DFT results

Task: estimate the HSE result for tetragonal strontium tin oxide [I4/mcm] (ε_biax = -1.5% in the (001) plane) (remark: doubtful).
Answer: hole eff. mass (directional harmonic avg.) 2.075 mₑ

Task: estimate the r²SCAN result for tetragonal Pb₃ZrTi₂O₉ [P4/mmm].
Answer: hole eff. mass (directional harmonic avg.) 0.463 mₑ

Task: estimate the r²SCAN result for tetragonal Pb₄MgS₃Se₂ [I4mm] (strained +3% in shear between [100] and [001]) (remark: doubtful: the cells may differ in a second way, such as a distortion that only some of them made, so their differences needn't come from the stated change).
Answer: hole eff. mass (directional harmonic avg.) 0.294 mₑ, total energy per atom referenced to zero strain -0.931 meV atom⁻¹ and shear stress component 0.099 GPa

Q: What does GGA-PBEsol give for K2AgAuS2 [C2/m]?
A: The hole eff. mass (directional harmonic avg.) is 0.888 mₑ, the Hill shear modulus is 9.59 GPa, the E_VRH is 24.45 GPa, the Poisson's ratio (Hill) is 0.275 and the speed of sound (longitudinal, polycrystalline) is 2.560 km/s.

Task: estimate the r2SCAN+D4 result for monoclinic C₆FI₂N₃O₆ [C2] (at p = 1 GPa).
Answer: hole eff. mass (directional harmonic avg.) 4.241 mₑ

Task: estimate the GGA-PBEsol result for orthorhombic Na₂SiSe₃ [Cmc2₁] (ε_biax = +1% in the (001) plane).
Answer: hole eff. mass (directional harmonic avg.) 0.988 mₑ, total energy per atom referenced to zero strain 0.755 meV atom⁻¹ and mean in-plane stress σ_∥ (positive = tensile) 0.539 GPa

Q: What does rev-vdW-DF2 give for monoclinic ZrTeSe₄ [C2/m] (ε_biax = -3% in the (100) plane)?
A: The hole eff. mass (directional harmonic avg.) is 0.149 mₑ, the total energy per atom referenced to zero strain is 17.52 meV atom⁻¹ and the mean in-plane stress σ_∥ (positive = tensile) is -3.632 GPa.

Task: estimate the GGA-PBEsol result for monoclinic AgAlSeSO₈ [C2/m] (ordered C2/m structure with 100% unlike-atom pairs) (remark: doubtful).
Answer: hole eff. mass (directional harmonic avg.) 5.518 mₑ

Task: estimate the mBJ result for NaLiHfTeO6 [R3] (remark: doubtful).
Answer: hole eff. mass (directional harmonic avg.) 5.804 mₑ

Task: estimate the r2SCAN+D3(BJ) result for triclinic C₈H₆N₂O₂Se₄ [P1̄] (cell parameters taken from C₈H₆N₂O₂S₄).
Answer: hole eff. mass (directional harmonic avg.) 0.409 mₑ

Q: What does r²SCAN give for Cs4BeAsP [R3m]?
A: The hole eff. mass (directional harmonic avg.) is 1.305 mₑ.

Task: estimate the LDA result for Zn2Cd2S2SeTe [Amm2].
Answer: hole eff. mass (directional harmonic avg.) 0.219 mₑ

Q: What does r2SCAN+rVV10 give for orthorhombic iron disilicide [Cmce] (at p = 2 GPa)?
A: The hole eff. mass (directional harmonic avg.) is 0.266 mₑ.
Measurements on FeSi2 (Cmce) at ambient pressure find a hole mass of 0.9 m_e (multi-band fit to Udono's measured conductivity).

Task: estimate the r2SCAN+rVV10 result for tetragonal Tl₂MnSiSe₄ [I4̄2m] (remark: doubtful).
Answer: hole eff. mass (directional harmonic avg.) 0.749 mₑ

Task: estimate the GGA-PBEsol result for trigonal GaAl₅P₅As [P3m1] ((0001)-plane biaxial strain: -3.6%, cell clamped out of plane).
Answer: hole eff. mass (directional harmonic avg.) 0.373 mₑ, total energy per atom referenced to zero strain 37.90 meV atom⁻¹ and mean in-plane stress σ_∥ (positive = tensile) -8.648 GPa

Task: estimate the r²SCAN result for trigonal Pb₅HgSe₃Te₃ [P3m1].
Answer: hole eff. mass (directional harmonic avg.) 0.636 mₑ